DFT results

Compound, Space group, System, Method, Remark, Result, expt.
In2 Mg1, Cmmm, -, r2SCAN, -, density 5.798 g/cc; mean nearest-neighbor separation 3.036 angstrom; lattice constant a 5.208 angstrom; b 8.945 angstrom; c 3.123 angstrom; mean bond length between the Mg site and its 16 nearest neighbours 3.570 angstrom, -
Cr1 Pb2, P6222, -, r2SCAN, not the ground state, density 9.949 g/cc; mean nearest-neighbor separation 3.216 angstrom; lattice constant a 5.638 angstrom; c 8.485 angstrom; mean bond length between the Pb site and its 10 nearest neighbours 3.260 angstrom, -
ZrNi2Al, Fm-3m, -, r2SCAN, -, density 6.950 g/cc; mean nearest-neighbor separation 2.634 angstrom; lattice constant a 6.084 angstrom; mean bond length between the Zr site and its 8 nearest neighbours 2.634 angstrom, a = 6.12 Å
Ag4 O3, I41/amd, -, r2SCAN, -, density 7.045 g/cc; mean nearest-neighbor separation 2.085 angstrom; lattice constant a 6.469 angstrom; c 10.80 angstrom; mean first-shell distance ⟨R⟩ for the Ag site 2.107 angstrom, -
Ba2Mg2AlGa5, C222, -, r2SCAN, -, density 4.883 g/cc; mean nearest-neighbor separation 2.850 angstrom; lattice constant a 6.422 angstrom; b 11.52 angstrom; c 6.426 angstrom; mean interatomic distance between gallium and its 4 nearest neighbouring atoms 2.732 angstrom, -
Ir1 Ru3, Cmmm, -, r2SCAN, -, density 15.01 g/cc; mean nearest-neighbor separation 2.682 angstrom; lattice constant a 5.373 angstrom; b 7.605 angstrom; c 2.682 angstrom; mean bond length between the Ru site and its 12 nearest neighbours 2.686 angstrom, -
ordered HgSe0.25Te0.75, R3m, -, r2SCAN, -, density 7.721 g/cc; mean nearest-neighbor separation 2.781 angstrom; lattice constant a 4.584 angstrom; c 44.83 angstrom; mean bond length between the Hg site and its 4 nearest neighbours 2.806 angstrom, -
Li1 Pt1 Sc1 Si1, F-43m, (001) plane strained biaxially by +1%, r2SCAN, -, density 7.671 g/cc; mean nearest-neighbor separation 2.684 angstrom; distance from silicon to the closest atom in its first coordination shell 2.684 angstrom; longest Si bond length in the first coordination shell 2.684 angstrom; strain component in the direction normal to (001) -1.069 %, -
As2 Ca1 O6, P-31m, -, r2SCAN, -, density 4.590 g/cc; mean nearest-neighbor separation 1.895 angstrom; lattice constant a 4.841 angstrom; c 5.097 angstrom; mean interatomic distance between arsenic and its 6 nearest neighbouring atoms 1.835 angstrom, "a = 4.826, c = 5.082 Å (powder X-ray diffraction)"
zinc-blende MgSe, F-43m, (001) plane strained biaxially by +3%, r2SCAN, -, density 3.215 g/cc; mean nearest-neighbor separation 2.591 angstrom; distance from selenium to the closest atom in its first coordination shell 2.591 angstrom; longest Se bond length in the first coordination shell 2.591 angstrom; strain component in the direction normal to (001) -4.374 %, "unstrained MgSe (rock salt, Fm-3m): density = 4.21 g/cm³"
ordered Ba0.5Sr0.5AgAs, P-3m1, -, r2SCAN, -, density 6.208 g/cc; mean nearest-neighbor separation 2.899 angstrom; lattice constant a 4.582 angstrom; c 8.687 angstrom; mean bond length between the As site and its 3 nearest neighbours 2.646 angstrom, -
Cs2HfSe3, Cmcm, -, HSE06, -, density 4.961 g/cc; mean nearest-neighbor separation 2.927 angstrom; lattice constant a 13.36 angstrom; b 9.554 angstrom; c 7.148 angstrom; mean bond length between the Hf site and its 5 nearest neighbours 2.608 angstrom, -
Al1 Bi2 In4 Sb3, P1, -, r2SCAN, -, density 5.993 g/cc; mean nearest-neighbor separation 2.780 angstrom; lattice constant a 6.557 angstrom; b 8.016 angstrom; c 8.028 angstrom; mean interatomic distance between antimony and its 4 nearest neighbouring atoms 2.807 angstrom, -
BaCu2Sn, R-3m, -, r2SCAN, -, density 6.402 g/cc; mean nearest-neighbor separation 2.764 angstrom; lattice constant a 4.504 angstrom; c 16.97 angstrom; mean bond length between the Cu site and its 10 nearest neighbours 2.991 angstrom, -
IF3, Cmc21, -, rVV10, -, density 4.414 g/cc; mean nearest-neighbor separation 2.035 angstrom; lattice constant a 5.228 angstrom; b 7.715 angstrom; c 6.861 angstrom; mean bond length between the I site and its 2 nearest neighbours 1.964 angstrom, -
ordered Hf2Zr0.5Ti0.5Sn, I4/mmm, -, r2SCAN, -, density 10.73 g/cc; mean nearest-neighbor separation 3.097 angstrom; lattice constant a 6.222 angstrom; c 8.721 angstrom; mean interatomic distance between zirconium and its 12 nearest neighbouring atoms 3.102 angstrom; mean interatomic distance between hafnium and its 12 nearest neighbouring atoms 3.102 angstrom, -
ordered Hf0.75Zr0.25VSn, Amm2, -, r2SCAN, -, density 9.377 g/cc; mean nearest-neighbor separation 2.784 angstrom; lattice constant a 5.556 angstrom; b 5.556 angstrom; c 14.98 angstrom; mean interatomic distance between hafnium and its 5 nearest neighbouring atoms 2.873 angstrom, -
Mo2 Ni1 Pt1, Pmm2, -, r2SCAN, -, density 13.09 g/cc; mean nearest-neighbor separation 2.674 angstrom; lattice constant a 2.684 angstrom; b 4.357 angstrom; c 4.834 angstrom; mean bond length between the Ni site and its 12 nearest neighbours 2.707 angstrom, -
C1 Si1 Sn1 Ti1, R3m, -, r2SCAN, -, density 4.742 g/cc; mean nearest-neighbor separation 2.096 angstrom; lattice constant a 3.346 angstrom; c 22.40 angstrom; mean bond length between the Ti site and its 4 nearest neighbours 2.710 angstrom, -
ordered SiSbTe2.5Se0.5, P1, -, r2SCAN+D3(BJ), -, density 5.371 g/cc; mean nearest-neighbor separation 2.542 angstrom; lattice constant a 7.104 angstrom; b 7.118 angstrom; c 8.233 angstrom; average Te nearest-neighbor distance 2.522 angstrom, -
P2 Sb1 Se1 Y4, P2/m, -, r2SCAN, -, density 5.165 g/cc; mean nearest-neighbor separation 2.872 angstrom; lattice constant a 7.116 angstrom; b 4.108 angstrom; c 7.200 angstrom; angle β between the conventional lattice vectors a and c 109.2 deg, -
In6 Lu1 O2 Sc1, Fm-3m, -, r2SCAN, -, density 7.376 g/cc; mean nearest-neighbor separation 2.562 angstrom; lattice constant a 9.462 angstrom; mean bond length between the In site and its 2 nearest neighbours 2.366 angstrom, -
Pb3GeO, Imma, -, r2SCAN, -, density 9.688 g/cc; mean nearest-neighbor separation 2.627 angstrom; lattice constant a 7.017 angstrom; b 9.856 angstrom; c 7.041 angstrom; mean bond length between the Pb site and its 2 nearest neighbours 2.548 angstrom, -
CSi3, Fmm2, -, r2SCAN, -, density 2.589 g/cc; mean nearest-neighbor separation 1.943 angstrom; lattice constant a 3.388 angstrom; b 8.819 angstrom; c 8.267 angstrom; mean bond length between the C site and its 4 nearest neighbours 1.948 angstrom, -
Ag1 Au5 Ga2, I4/mmm, -, r2SCAN, -, density 14.86 g/cc; mean nearest-neighbor separation 2.822 angstrom; lattice constant a 6.688 angstrom; c 6.159 angstrom; mean bond length between the Ga site and its 12 nearest neighbours 2.952 angstrom, -
Mo2 Nb1 Ru1, Imm2, -, r2SCAN, -, density 10.21 g/cc; mean nearest-neighbor separation 2.681 angstrom; lattice constant a 3.144 angstrom; b 4.517 angstrom; c 8.837 angstrom; mean bond length between the Ru site and its 8 nearest neighbours 2.751 angstrom, -
Al1 Sc1 Sn1, Cmcm, -, r2SCAN, -, density 4.982 g/cc; mean nearest-neighbor separation 2.895 angstrom; lattice constant a 4.104 angstrom; b 10.66 angstrom; c 5.810 angstrom; mean bond length between the Sn site and its 9 nearest neighbours 2.945 angstrom, -
ordered HgGaS1.5Se0.5, Cm, -, r2SCAN+rVV10, -, density 6.229 g/cc; mean nearest-neighbor separation 2.351 angstrom; lattice constant a 16.05 angstrom; b 3.813 angstrom; c 6.839 angstrom; angle β between the conventional lattice vectors a and c 114.3 deg, -
Mg2Zr2Ag, I4/mmm, -, r2SCAN, -, density 5.330 g/cc; mean nearest-neighbor separation 2.968 angstrom; lattice constant a 3.136 angstrom; c 21.48 angstrom; mean bond length between the Mg site and its 12 nearest neighbours 3.100 angstrom, -
Ni1 Te1 Zn1, F-43m, -, r2SCAN, -, density 7.919 g/cc; mean nearest-neighbor separation 2.578 angstrom; lattice constant a 5.954 angstrom; mean bond length between the Zn site and its 4 nearest neighbours 2.578 angstrom, -
Sc2YN3, P21/m, -, r2SCAN, -, density 4.872 g/cc; mean nearest-neighbor separation 2.267 angstrom; lattice constant a 5.702 angstrom; b 3.284 angstrom; c 8.040 angstrom; angle β between the conventional lattice vectors a and c 90.01 deg, -
Mg1 Te3 Zn2, Cmc21, -, r2SCAN, -, density 4.920 g/cc; mean nearest-neighbor separation 2.672 angstrom; lattice constant a 4.383 angstrom; b 23.03 angstrom; c 7.195 angstrom; mean bond length between the Te site and its 4 nearest neighbours 2.700 angstrom, -